DFT results

orthorhombic intermetallic IrCuAl2 in Cmme, #67, at 6 GPa by SevenNet-0 (machine-learned potential) → mean atomic volume 13.2 Å^3/atom
tetragonal niobium germanide Nb7Ge in I4/mmm, #139, -1.5% [110] uniaxial strain by r2SCAN → mean atomic volume 17.6 Å^3/atom
rhombohedral intermetallic Au3AgSn4 in R3, #146 by LAK (remark: doubtful: it relaxed to a cell whose proportions differ from the given one's by over 8%) → mean atomic volume 24.8 Å^3/atom
tetragonal intermetallic LiZrPdIn in P4/nmm, #129 by MACE-MPA-0 (machine-learned potential) → mean atomic volume 18.7 Å^3/atom
orthorhombic lanthanum platinum phosphide La2Pt8P in Amm2, #38 by PBEsol → mean atomic volume 18.2 Å^3/atom
orthorhombic intermetallic MnFeCo3Ni3 in Cccm, #66, ε_biax = +1% in the (001) plane by PBEsol → mean atomic volume 10.7 Å^3/atom
orthorhombic Ge2PbSi5 in Pmm2, #25, -1.2% [001] uniaxial strain by PET-OMAD-S (machine-learned potential) → mean atomic volume 22.6 Å^3/atom
orthorhombic ordered Mg1.5Zn0.5Au in Cmmm, #65 by r2SCAN → mean atomic volume 17.3 Å^3/atom
orthorhombic intermetallic CuPt in Pmma, #51 by r2SCAN → mean atomic volume 13.5 Å^3/atom
tetragonal intermetallic PtCuAl6 in P4/mmm, #123 by r2SCAN → mean atomic volume 14.9 Å^3/atom
tetragonal CHfN3Ti3 in P4/mmm, #123, +1.5% [110] uniaxial strain by r2SCAN → mean atomic volume 10.4 Å^3/atom
La2FeO4 in Fmmm by r2SCAN → mean atomic volume 13.6 Å^3/atom
Pd4Sn2BiSb in F222 by r2SCAN → mean atomic volume 21.2 Å^3/atom
V7Cu in I4/mmm by r2SCAN → mean atomic volume 13.0 Å^3/atom
triclinic C18H10Cl2O2S2 in P-1, #2, +0.75% [100] uniaxial strain by PET-OMAD-S+D3(BJ) (machine-learned potential) → mean atomic volume 10.6 Å^3/atom [experimental value: unstrained C18H10Cl2O2S2 (P-1): volume 11.20 Å³/atom (130 K, diffraction)]
tetragonal lithium manganese arsenide LiMnAs in P4/nmm, #129 by PBEsol → mean atomic volume 16.7 Å^3/atom [experimental value: volume 18.72 Å³/atom (diffraction)]
orthorhombic ordered Sn0.75Ge0.25O2 in Pmmm, #47, ε_biax = +1% in the (010) plane by rigid-ion Morse (force field) → mean atomic volume 11.5 Å^3/atom
face-centered cubic Al by PBEsol → mean atomic volume 16.2 Å^3/atom [experimental value: volume 16.60 Å³/atom (diffraction)]
Sn6GeSi5 in P3m1, +1.5% biaxial strain in the (11-20) plane by vdW-DF3-opt2 → mean atomic volume 28.1 Å^3/atom
orthorhombic intermetallic MnFeCo2Pb2 in Pmc21, #26 by MACE-MPA-0 (machine-learned potential) → mean atomic volume 16.2 Å^3/atom
V in Im-3m, +2% biaxial strain in the (111) plane by PBEsol → mean atomic volume 13.0 Å^3/atom [experimental value: unstrained V (Im-3m): volume 13.89 Å³/atom (diffraction)]
rhombohedral intermetallic Ti2Nb5 in R-3m, #166 by r2SCAN → mean atomic volume 17.7 Å^3/atom
monoclinic HfSeTe3V in Pm, #6 by rVV10 → mean atomic volume 27.6 Å^3/atom
K2AlF6 in P-3m1, at 15 GPa by PET-MAD-S 1.6 (machine-learned potential) → mean atomic volume 10.9 Å^3/atom
tetragonal intermetallic Sc3Ni2Hg in P4/mmm, #123 by HSE12s → mean atomic volume 17.7 Å^3/atom
monoclinic intermetallic TaTiPt10 in C2/m, #12 by EAM (force field) → mean atomic volume 15.4 Å^3/atom
Pb9Sb8S21 in C2/c by HSE06 → mean atomic volume 27.2 Å^3/atom [experimental value: volume 25.10 Å³/atom (diffraction)]
triclinic C10H8Br2Cl2N2Pd in P-1, #2, at 1 GPa by rVV10 → mean atomic volume 12.7 Å^3/atom [experimental value: C10H8Br2Cl2N2Pd (P-1) at ambient pressure: volume 14.00 Å³/atom (150 K, diffraction)]
rhombohedral tungsten chloride WCl6 in R-3, #148, at 3 GPa by PET-OMat-S+D3(BJ) (machine-learned potential) → mean atomic volume 22.1 Å^3/atom [experimental value: WCl6 (R-3) at ambient pressure: volume 25.50 Å³/atom (diffraction)]
Al4BAs3Sb2 in Cm by PBEsol → mean atomic volume 23.1 Å^3/atom
tetragonal intermetallic YbMn2Sn2 in I4/mmm, #139 by MACE-MPA-0 (machine-learned potential) (remark: not the ground state) → mean atomic volume 22.0 Å^3/atom
rhombohedral Ni3SSeTl2 in R3m, #160 by BEEF-vdW → mean atomic volume 19.2 Å^3/atom